Simulation summary

At the DFT (PBEsol) level, Ba1 O6 Pb1 Zr2 in Amm2 shows a lattice constant a of 8.326 Å, a unit cell dimension b of 5.887 Å and a c-axis length of 5.957 Å. According to PBEsol+D3(BJ), a sheet of orthorhombic AgF2 (layer count 2) has a calculated band gap of 0.0 eV. Measurements on bulk AgF2 (alpha-AgF2, Pbca) find a band gap of 2.2 eV (ceramic, spectroscopic ellipsometry). At the SevenNet-0 (machine-learned potential) level, Br1 H3 Li4 O3 in P2_1/m shows an average volume per atom of 12 Å^3/atom. Experimentally, Br1 H3 Li4 O3 (P21/m) has a volume of 12.19 Å³/atom (diffraction). At the r2SCAN meta-GGA level, C3 Ge1 Si3 Sn1 in Pm shows a lattice constant a of 5.920 Å, a unit cell dimension b of 3.369 Å, a c-axis length of 11.24 Å and an interaxial angle β in the conventional cell of 90.04 deg. According to DFT (PBE), Co3 Fe2 in I4/mmm has an average DOS within approximately ±0.2 eV of the Fermi level of 0.691 states/eV per atom, a spin polarization around the Fermi energy of -58.33 % and a largest atomic spin magnetic moment of 2.716 μ_B. At the DFT (PBEsol) level, C3 N1 Ta2 V2 in Fmm2 shows an average volume per atom of 10 Å^3/atom. According to DFT-LDA, ordered Sn0.5Si0.5Ge2Pb in Amm2 has an average DOS within approximately ±0.4 eV of the Fermi level of 0.093 states/eV per atom, a highest phonon frequency at q = 0 for the cell used in the calculation of 345.5 cm⁻¹ and an alloy formation enthalpy from the Amm2 parent compounds SnSi3Ge4 and SnPb3Ge4 of 30.10 meV per atom. According to PET-OMAD-S (machine-learned potential), the (11-20) ordered In0.5Al0.5P surface in R3m (t_film = 9.9 Å) has a surface energy per unit area of 0.8 J/m^2. According to HSE06@PBE, the (10-10) surface of wurtzite AlN in P63mc (10.8 Å film) has an ionisation energy of 6.6 eV. Experiment gives AlN (P63mc) an ionisation energy of 9.5 eV (air-exposed epitaxial film, unchanged after sputter and anneal, synchrotron ARUPS). At the PET-MAD-S 1.6 (machine-learned potential) level, the (100) surface of InBAsP in Pmn21 (7.4 Å film) shows a surface energy per unit area of 0.7 J/m^2. At the DFT (PBEsol) level, the (11-20) Al1 In1 N3 Sc1 surface in P3m1 (t_film = 7.8 Å) shows an ionisation energy of 4.1 eV. At the r2SCAN+D3(BJ) level, a neutral H interstitial in wurtzite GaN in P63mc (under +2% of biaxial strain in the (0001) plane, 36-atom cell, Ga-rich) shows a formation enthalpy of 3.0 eV. At the DFT (PBE) level, the (0001) Cd1 In3 surface in P6_3/mmc (t_film = 13.5 Å) shows an average nearest-neighbor distance of 3.299 Å, a film thickness measured between the outermost atomic centers of 10.79 Å and a smallest interatomic separation of 3.283 Å. According to DFT (PBE), ordered Cd0.5Zn0.5Te in R3m has a lattice constant a of 4.522 Å and a c-axis length of 22.29 Å. At the DFT (PBEsol) level, Sn2SiGeS4Se4 in C2 shows a static dielectric constant of 10. According to r2SCAN+D3(BJ), ordered Cd0.5Hg0.5S0.5Te0.5 in P3m1 (remark: doubtful: it includes the strain energy of another functional's geometry) has a formation energy per atom of -0.4 eV per atom. According to DFT (PBE), ordered Al0.75In0.25N in Pm-3m has a calculated band gap of 1.9 eV. At the optB86b-vdW level, a Ga_Si center in diamond cubic Si (substitution level 1/32) (remark: doubtful: it includes the strain energy of another functional's geometry) shows a substitution energy E_sub of 0.6 eV. According to r2SCAN meta-GGA, the (100) surface of Mn2SiGe in P21 (4.6 Å film) has a vacuum work function of 4.3 eV. At the DFT-LDA level, the (100) Ga2 S3 surface in Imm2 (t_film = 12.6 Å) shows an average nearest-neighbor distance of 2.229 Å, a film thickness measured between the outermost atomic centers of 12.75 Å and a smallest interatomic separation of 2.179 Å. At the DFT-LDA level, the (010) Mo1 W2 surface in Fmmm (t_film = 11.1 Å) shows a vacuum work function of 4.6 eV. At the PET-OMat-S (machine-learned potential) level, Sc2VN3 in P-3m1 shows an elastic stiffness coefficient c44 of 170.8 GPa, an isotropic Poisson ratio (VRH) of 0.194, a longitudinal wave velocity of the polycrystalline aggregate of 9.502 km s⁻¹, a polycrystalline transverse sound velocity of 5.855 km s⁻¹ and an elastic Debye temperature θ_D of 879.8 K. At the r2SCAN+D3(BJ) level, the (11-20) Al1 As1 In2 P2 surface in P3m1 (t_film = 4.2 Å) shows an ionisation energy of 5.7 eV. According to GFN1-xTB (tight binding), ordered PbTe0.75Se0.25 in Pm-3m has an elastic Debye temperature θ_D of 246.6 K.